DFT results

According to PBE0, KSbF6 (potassium hexafluoroantimonate) (No. 148) has a theoretical energy band gap of 8.42 eV.
According to HSE, Cs4Pb2Sn3 (No. 4) has a theoretical energy band gap of 1.13 eV.
According to HSE, Cs2PtAs2 (No. 63) has a theoretical energy band gap of 1.40 eV.
At the DD-r2SCANH with spin-orbit coupling level, LiLuS2 (No. 141) shows a theoretical energy band gap of 3.34 eV.
According to HSE, Hf2O (No. 164) has a theoretical energy band gap of 0.00 eV.
According to HSE, Al3O3N (No. 166) has a theoretical energy band gap of 5.86 eV.
According to r²SCAN, KNa2VO4 (Cmcm) has a theoretical energy band gap of 4.33 eV.
According to r2SCAN+rVV10, Au2Sc3F15 (No. 2) has a theoretical energy band gap of 2.76 eV.
At the DD-r2SCANH with spin-orbit coupling level, RbAu (rubidium auride) (No. 221) shows a theoretical energy band gap of 0.85 eV.
At the r2SCANh level, alpha-cesium molybdate shows a theoretical energy band gap of 6.03 eV.
When KInSe2 (C2/c) is measured, the band gap is 2.71 eV (film, UV/visible spectroscopy). At the r2SCANh level, KInSe2 (No. 122) shows a theoretical energy band gap of 2.41 eV.
According to GGA-PBE, Ni7Zn2Te (No. 129) has a theoretical energy band gap of 0.00 eV.
At the DD-r2SCANH level, elpasolite K2LiScF6 (No. 225) shows a theoretical energy band gap of 13.52 eV.
At the HSE level, Li2ZnO2 (No. 5) shows a theoretical energy band gap of 4.28 eV.
At the HSE level, alpha-palladium(II) chloride (No. 58) shows a theoretical energy band gap of 2.32 eV.
Measurements on CsCdAuS2 (phase not stated) find a band gap of 3.0 eV. At the HSEsol level, CsCdAuS2 (No. 67) shows a theoretical energy band gap of 3.00 eV.
At the an optimally tuned hybrid level, Mg2H(BH4)3 (R32) shows a theoretical energy band gap of 9.84 eV.
At the HSE level, NaAlH4 (I41/a) shows a theoretical energy band gap of 5.81 eV.
At the HSE level, Cs3Sn2Br7 (No. 139) shows a theoretical energy band gap of 1.30 eV.
According to GGA-PBE, CuFeF6 (No. 148) has a theoretical energy band gap of 0.00 eV.
According to HSE, anti-PbCl2-type cesium selenide has a theoretical energy band gap of 2.91 eV.
At the r2SCAN+U level, Mg4NiO5 (No. 87) shows a theoretical energy band gap of 4.33 eV.
At the r²SCAN level, Ba2ThMoO6 (No. 87) shows a theoretical energy band gap of 0.16 eV.
According to r²SCAN, Na2TiGe2O7 (P-1) has a theoretical energy band gap of 3.66 eV.